Simulation summary

Calculations on Pt3Cd2Cu (P-3m1) with DFT-PBEsol yield a C33 of 284.7 GPa, a C44 of 46.58 GPa, a Poisson's ratio from the Hill-averaged bulk and shear moduli of 0.369, a v_L (polycrystal) of 4.053 km s⁻¹, a speed of sound (shear waves, polycrystal) of 1.848 km s⁻¹ and a Debye temperature from elastic constants of 248.3 K.
With vdW-DF-cx, we obtain for vacancy-ordered layered perovskite Cs3Bi2Br9 ((0001) plane strained biaxially by +3%) a calculated E_g^dir of 2.586 eV. When unstrained Cs3Bi2Br9 (P-3m1) is measured, the optical gap is 2.84 eV (spectroscopic ellipsometry).
With MACE-MPA-0 (machine-learned potential), we obtain for fluorite-type PtIn2 (uniaxial strain ∥ [110]: +2.25%) an elastic strain energy of 2.842 meV atom⁻¹ and a σ (uniaxial, tension positive) of 1.819 GPa.
Calculations on TiSi3C4 (P3m1) (at 5 GPa) with DFT (r2SCAN) yield a calculated band gap of 1.23 eV.
With DFT (LDA), we obtain for ordered MgZnSn0.5Si0.5O4 (C2/m) (remark: doubtful) a reciprocal of the direction-averaged inverse hole effective mass of 1.902 m₀.
Calculations on HfOHI (R-3m) with MACE-MPA-0+D3(BJ) (machine-learned potential) yield an atomic volume of 15.4 A^3/atom.
With DFT-PBEsol, we obtain for TaWMoP3 (R3) an atomic volume of 14.6 A^3/atom.
Calculations on Tl2SCl6 (Immm) (on the lattice of K2SCl6) with r2SCAN+rVV10 yield a calculated band gap of 2.18 eV.
Calculations on Ni6Ge2Si (P-62m) with DFT-PBEsol yield a heat of formation of -0.45 eV per atom.
Calculations on BaSnS2 (Pm) with DFT (r2SCAN) (remark: without LO-TO splitting) yield a top zone-centre optical mode of 297 cm-1.
With DFT (r2SCAN), we obtain for Sr2AuN (R-3m) (remark: doubtful) a CBM effective mass of 0.24 m₀.
Calculations on TiIr2Au (P4/mmm) (lattice fixed to that of TiIr2Cu) with HSE12 yield a density of states within about 0.2 eV of the Fermi energy of 0.421 states/eV per atom and a Fermi-surface average of v_F of 5.471 10⁵ m/s.
With r2SCAN+rVV10, we obtain for Ga6As5N (P31m) a heat of formation of -0.39 eV per atom.
With DFT (r2SCAN), we obtain for ordered Sr0.8Ca0.2Te (I4/mmm) (remark: doubtful) a CBM effective mass of 0.36 m₀.
Calculations on SrCdO2 (Pnma) with DFT (LDA) yield an atomic volume of 14.3 A^3/atom.
With DFT-PBEsol, we obtain for ordered Cs0.75Rb0.25Br (Cmmm) (uniaxial strain ∥ [001]: +1%) a minimum optical phonon frequency ω_min at the Γ point (imaginary modes negative) of 25.05 cm-1, an ε_∞ (isotropic average) of 2.636 and a static refractive index n(0) averaged over directions of 1.624.
Calculations on Lu3TaN4 (Cmmm) with OFR2 yield an atomic volume of 12.2 A^3/atom.
Calculations on NbW4 (I4/m) with hybrid DFT (HSE06) yield an incompressibility of 298 GPa.
With MACE-MPA-0 (machine-learned potential), we obtain for Ag2HgGeS4 (I-4) a minimum optical phonon frequency ω_min at the Γ point (imaginary modes negative) of 28.49 cm-1.
Calculations on KAlMo2O8 (P-3m1) with LC-ωPBE yield a calculated E_g^dir of 11.32 eV.
With PET-OMAD-S (machine-learned potential), we obtain for Y2CuAgSn (Amm2) an incompressibility of 76 GPa.
Calculations on Cs2Ba2AsSb (P4mm) with DFT (LDA) yield an atomic volume of 44.6 A^3/atom.
Calculations on M'-LuTaO4 (P2/c) with DFT (r2SCAN) yield an incompressibility of 149 GPa.
With DFT (r2SCAN), we obtain for L12 Au3Cu ((110) plane strained biaxially by -2%) a minimum optical phonon frequency ω_min at the Γ point (imaginary modes negative) of 70.52 cm-1.